DFT results

When diamond-structure Ge (Fd-3m) in which As replaces 0.781% of the atoms (N_As = 3.4×10²⁰ cm⁻³) (periodically repeated neutral dopants, lattice constants fixed at the undoped r2SCAN values, no SOC, L-point conduction band edge) is calculated with TASK on r2SCAN geometries (remark: the same calculation in HSE06 missed its lab check), the absorption-edge blueshift of the pristine host in the rigid-band approximation (RBA) at equivalent electron doping is 0.375 eV, the electron effective mass from the plasma frequency (undoped host, rigid bands, same n) is 0.150 m_e and the unscreened plasmon energy of the undoped host at matched electron density in the rigid-band approximation (RBA) is 1.77 eV.

When a surface F atom (bonded to 2 Hf; 1.6 Å below the surface's top heavy atom; one of 7 alike) of amorphous HfO$_{2}$ surface at a coverage of 6.7 F atoms per nm² is calculated with PBEsol ΔSCF on r2SCAN+rVV10 geometries (remark: its lab check passed, but had no case like this; one small patch, and a learned potential made the glass; the surface is metastable, as it has a lower form), the F 1s core-electron binding energy (CEBE) relative to vacuum after calibration to a single measured line is 691.17 eV.

When HfCp(NMe2)3 adsorbed on bare MgO(100) (undissociated, 0.71 molecules/nm²) is calculated with HSE06-D3//r2SCAN+rVV10 (remark: not checked against measurements), the E$_{ad}$ (negative values indicate attraction to the surface) is -1.40 eV.

When the reaction O-H* + SiMe3(NMe2) → O-SiMe3* + HNMe2 (SiMe3(NMe2) = (dimethylamino)trimethylsilane) on Si0.5Ge0.5(100), with OH on each dimer's Si and H on its Ge, on alternate sides of the row (1.22 nm² cell, gas at 10 Pa) is calculated with transition-state theory on rev-vdW-DF2//r2SCAN+rVV10 (remark: this method missed its lab check on sticking probabilities; one random arrangement of the alloy), the log10 of the net rate per site in s⁻¹ at 150 °C, ignoring competing reactions is 0.3, the log10 of the net rate per site in s⁻¹ at 250 °C, ignoring competing reactions is -0.2, the log10 of the net rate per site in s⁻¹ at 350 °C, ignoring competing reactions is -0.5 and the log10 of the net rate per site in s⁻¹ at 450 °C, ignoring competing reactions is -0.7.

We ran r2SCAN-D4//ωB97X-D3(BJ) on the gas-phase dissociative electron attachment e⁻ + BMe2F → BMeF⁻ + CH3 (remark: not checked against measurements) and found that its thermochemical threshold at 0 K is 4.05 eV.

When Sn4/W(110) (most stable structure located, not reacted with the substrate) is calculated with PBEsol (remark: the same calculation in r2SCAN+rVV10 missed its lab check; the program warned about an electronic state), the E$_{b}$ = (E$_{slab}$ + n E$_{atom}$ − E$_{cluster}$/slab)/n is 4.90 eV.

Measurements on Pt8Al21 (I41/a) find a formation enthalpy of -0.7462 eV/atom (quoted from the de Boer and Pretorius compilations). We ran RPBE//rev-vdW-DF2 on Pt$_{8}$Al$_{21}$ (I4$_{1}$/a) and found that its formation energy is -0.74 eV/atom.

We ran r2SCAN on substitutional hydrogen on an oxygen site, H_O, in amorphous indium gallium zinc oxide (In:Ga:Zn = 2:1:1) (q = -1, d(H–Ga) = 1.59 Å, d(H–Zn) = 2.00 Å, d$_{min}$(H···O) = 2.38 Å) (remark: a learned potential made the glass; this method's wavenumbers just missed their lab check) and found that its ω$_{max}$ of H (harmonic) is 1722 1/cm and its Bader net charge on hydrogen is -0.45 e.

We ran HSE06-D3//r2SCAN+rVV10 on Cr(CO)$_{6}$ adsorbed on the hydroxylated α-Al$_{2}$O$_{3}$ (0001) surface (15.3 bridging OH nm⁻²) (undissociated, 0.73 molecules/nm²) (remark: not checked against measurements) and found that its E$_{ad}$ (negative values indicate attraction to the surface) is -0.54 eV.

When the gas-phase dissociation InMe(dmae)⁺ → In(dmae) + CH3⁺ (dmae: 2-dimethylaminoethoxo) is calculated with ωB97M-V//ωB97X-D3(BJ) (remark: not checked against measurements), the 0 K dissociation energy is 5.08 eV.

When the aqueous conversion of C6H9NO6 (singlet, protonated at amine N and carboxyl O ×2) to C6H9NO6 (singlet, closed by a hydrogen bond from an acidic OH to another of its oxygens, protonated at carboxyl O ×3) (ligand, in any protonation state: nitrilotriacetate) is calculated with PBE0-D3(BJ)/SMD//B3LYP-D4 with no outer waters (remark: not checked against measurements), the standard Gibbs energy change (ΔG°, 25 °C) is -2.8 kJ mol⁻¹.

We ran HSE06 on r2SCAN geometries on a primary N recoil in trisilicon tetranitride (β-phase Si$_{3}$N$_{4}$, 20.6 eV primary knock-on atom from a site off the C$_{3}$ axes, 3-fold coordinated by Si, 182-atom simulation cell at 0 K, launched roughly 3° off the direction that stretches one of its bonds, 54° from head-on with a bonded neighbour, 93° to the c-axis, aimed to miss the N atom 4.2 Å ahead by 0.2 Å, one run) (remark: not checked against measurements) and found that its excess energy of the relaxed damaged cell over the undamaged cell is 10.39 eV.

When the reaction SiI2OH* → SiIOH* + I* on CsCl-type RuSi(110) is calculated with non-spin-polarized r2SCAN+rVV10//rev-vdW-DF2 (remark: the same calculation in rev-vdW-DF2 missed its lab check; these minima needn't be the lowest), the E$_{TS}$ − E$_{min}$, with min the local minimum just before the transition state is 0.174 eV and the E$_{TS}$ − E(local minimum just after the TS) is 0.017 eV.

When anatase TiO2 with 2 In for Ti and 1 O vacancy in 12 formula units (lowest arrangement found, stress-free) is calculated with PBEsol (remark: the same calculation in r2SCAN+rVV10 missed its lab check; the rutile cell can't hold a distortion that may lower it; these methods wrongly put other TiO2 phases below rutile), the relative phase energy E − E(rutile) is -33.6 meV per formula unit.

We ran PBE0-D3(BJ) on r2SCAN+rVV10 geometries on the reaction Ti-O + NH3 → Ti-NH2 + H-O of one molecule with one Ti-O bond in amorphous TiO$_{2}$ network (a single typical 2.02 Å bond between the attacked Ti (bound to 6 O) and the leaving O (bound to 3 Ti, angles to the bond 109° and 129°)) (remark: barely checked against measurements; a learned potential made the glass; other bonds change too; probably about 0.2 eV too low, to judge by coupled cluster on molecules; the search is unsure in glasses with a metal; the attacked bond doesn't fully break) and found that its relative TS energy ΔE$_{TS}$ (w.r.t. the gas-phase reactant and guest-free glass) is 2.35 eV and its energy barrier relative to the most stable pre-reaction complex at the bond is 0.91 eV.

When Mg (Im-3m) (r2SCAN structure) is calculated with HSE06 + Boltzmann transport with a constant mean free path (remark: the same calculation in r2SCAN missed its lab check; the lattice has imaginary phonons at 295 K in one or more functionals), the apparent Hall density at T = 295 K based on the magnitude of the average R$_{H}$ is 10.3 ×10²² cm⁻³ and the Hall mobility per nm of mean free path at 295 K is 0.702 cm²/(V s).